Q: What does DFT-LDA give for IrRu [P4/mmm]?
A: The electronic density of states near the Fermi level (within about 0.4 eV) is 0.903 states/eV per atom.

Task: estimate the DFT (PBEsol) result for InPd [Pm-3m] (-0.5% uniaxial strain parallel to [001]).
Answer: electronic density of states near the Fermi level (within about 0.2 eV) 0.352 states/eV per atom, average electron speed at the Fermi level 10.33 10⁵ m/s, total energy per atom referenced to zero strain 0.084 meV per atom and uniaxial stress (+ tensile, − compressive) -0.265 GPa

Task: estimate the DFT (PBE) result for NbNa3O8 [I-42m].
Answer: volume 13.0 A^3/atom

Task: estimate the r2SCAN meta-GGA result for CuBiS2 [P4/mmm].
Answer: calculated Eg 0.00 eV
Experiment gives CuBiS2 (Pnma) a band gap of 1.65 eV (approximate value).

Task: estimate the DFT (PBEsol) result for chalcopyrite CdGeAs2 [I-42d].
Answer: volume 25.1 A^3/atom

Task: estimate the PBE+D3(BJ) result for PdSbI [Pca21] (-1.5% isotropic strain within the (001) plane).
Answer: length of lattice vector a 6.539 Å, cell length b 6.734 Å, cell parameter along the c axis 6.767 Å, D_calc 7.915 g/cm^3, mean distance to the closest neighbouring atom 2.709 Å and shortest I–neighbor distance in the first coordination shell 2.815 Å

Q: What does optB88-vdW give for TiNbSi2 [Immm] (remark: doubtful: it includes the strain energy of another functional's geometry)?
A: The E_form is -0.38 eV/atom.

Q: What does PET-MAD-S 1.6 (machine-learned potential) give for AlHf4N3 [P63/mmc]?
A: The lowest zone-center optical phonon frequency (negative if imaginary) is 39.59 cm-1.

Q: What does DFT (PBE) give for Ta2O5 [Cm] (+1.5% uniaxial strain parallel to [001])?
A: The harmonic mean of the directional hole effective masses is 2.284 m_0, the total energy per atom referenced to zero strain is 2.406 meV per atom and the uniaxial stress (+ tensile, − compressive) is 4.113 GPa.

Task: estimate the HSE06@PBE result for Ge2SSe [P21/m] (-0.75% uniaxial strain along [010]).
Answer: calculated Eg 1.39 eV
In the lab, unstrained Ge2SSe (alloy, Pnma) shows a band gap of 1.38 eV (polarised absorption and photoreflectance).

Task: estimate the MACE-MPA-0 (machine-learned potential) result for SbO2 [I41/amd].
Answer: volume 15.7 A^3/atom
Experimentally, SbO2 (Pna21) has a volume of 12.81 Å³/atom (diffraction).

Task: estimate the DFT (PBEsol) result for Al2GaF9 [P4/mmm] (-0.5% uniaxial strain parallel to [110]).
Answer: calculated Eg 4.96 eV

Task: estimate the DFT (PBE) result for ScGaAlN3 [I4mm] (on the lattice of ScInAlN3).
Answer: harmonic mean of the directional hole effective masses 0.285 m_0

Q: What does TPSS give for Ge5Si3 [Pmm2] (+1.5% uniaxial strain along [100], other dimensions held)?
A: The calculated minimum direct band gap is 0.549 eV.

Q: What does r2SCAN meta-GGA give for Zn2Cd3Mg3O8 [Pmm2] (+3% isotropic strain within the (001) plane)?
A: The length of lattice vector a is 3.197 Å, the cell length b is 9.147 Å, the cell parameter along the c axis is 6.207 Å, the D_calc is 6.121 g/cm^3, the mean distance to the closest neighbouring atom is 2.153 Å and the shortest Mg–neighbor distance in the first coordination shell is 2.104 Å.

Task: estimate the DFT (PBE) result for B1 NaBr (+2.4% (001) biaxial strain, out-of-plane dimension fixed).
Answer: total energy per atom referenced to zero strain 3.308 meV per atom and mean in-plane normal stress in the tension-positive convention 1.009 GPa

Task: estimate the HSE06 hybrid DFT result for NaCl-type GaN.
Answer: calculated Eg 1.89 eV
In the lab, GaN (2H, P63mc) shows a band gap of 3.4 eV.

Task: estimate the DFT (PBEsol) result for AlInAs2 [P-3m1].
Answer: lowest zone-center optical phonon frequency (negative if imaginary) 88.02 cm-1

Q: What does MACE-MPA-0 (machine-learned potential) give for ZrZnF6 [Fm-3m] (lattice parameters set to NiZrF6 values)?
A: The longitudinal sound speed in the polycrystalline material is 6.479 km s⁻¹, the S-wave velocity of the polycrystalline material is 3.197 km s⁻¹ and the Debye temperature from elastic constants is 419.3 K.

Q: What does DFT (PBE) give for VAlZn4O8 [P2/m] (+1.6% uniaxial strain parallel to [001])?
A: The first-shell Al bond distance (max.) is 1.957 Å and the average transverse strain is -0.341 %.

Q: What does DFT (PBEsol) give for SnNbH4 [R-3m]?
A: The D_calc is 6.941 g/cm^3, the mean distance to the closest neighbouring atom is 1.990 Å, the length of lattice vector a is 3.541 Å, the cell parameter along the c axis is 14.26 Å and the mean bond length between the Sn site and its 8 nearest neighbours is 2.272 Å.

Task: estimate the GLLB-SC result for KAuBrI [R3m] (at 1.5 GPa).
Answer: average electron effective mass 0.06 m_0

Q: What does PET-MAD-S 1.6 (machine-learned potential) give for NiPdCo2Ge4 [Pm]?
A: The volume is 13.8 A^3/atom.

Q: What does PET-OMAD-S (machine-learned potential) give for MgGaAlO4 [Imma] (-2.4% uniaxial strain along [100], other dimensions held)?
A: The total energy per atom referenced to zero strain is 5.866 meV per atom and the uniaxial stress (+ tensile, − compressive) is -8.116 GPa.

Q: What does DFT-LDA give for HgRh2Na4Si [R3m]?
A: The electronic density of states near the Fermi level (within about 0.2 eV) is 0.412 states/eV per atom.

Q: What does DFT (PBE) give for SnSi2Ge3 [Cc]?
A: The volume is 24.3 A^3/atom.

Q: What does DFT (PBE) give for CrZr2HfF12 [R-3m] (lattice parameters set to HfZr2MoF12 values)?
A: The calculated Eg is 0.00 eV.

Q: What does DFT-LDA give for gamma-Ge3N4 (remark: doubtful: it includes the strain energy of another functional's geometry)?
A: The E_form is -0.39 eV/atom.
As measured, Ge3N4 (phase not stated) has a formation enthalpy of -0.0935 eV/atom (298 K).

Q: What does r2SCAN+D3(BJ) give for Al2PAs [P-4m2] (remark: doubtful: it includes the strain energy of another functional's geometry)?
A: The energy difference ΔE with respect to the Cm phase is -0.30 meV per atom.

Task: estimate the revPBE result for AuHf2 [I4/mmm] (+4.5% (001) biaxial strain, out-of-plane dimension fixed).
Answer: electronic density of states near the Fermi level (within about 0.2 eV) 0.456 states/eV per atom, average electron speed at the Fermi level 4.002 10⁵ m/s, total energy per atom referenced to zero strain 73.10 meV per atom and mean in-plane normal stress in the tension-positive convention 11.27 GPa

Q: What does PET-OMat-S (machine-learned potential) give for Sr2MnRePb4 [I-4m2] (remark: doubtful: it relaxed to a cell whose proportions differ from the given one's by over 8%; without LO-TO splitting)?
A: The highest phonon wavenumber at q = 0 (without LO–TO splitting) is 181 cm-1.

Q: What does r2SCAN meta-GGA give for Ga5NSb4 [P4/mmm]?
A: The D_calc is 6.258 g/cm^3, the mean distance to the closest neighbouring atom is 2.532 Å, the length of lattice vector a is 3.974 Å, the cell parameter along the c axis is 14.28 Å and the mean bond length between the N site and its 10 nearest neighbours is 2.885 Å.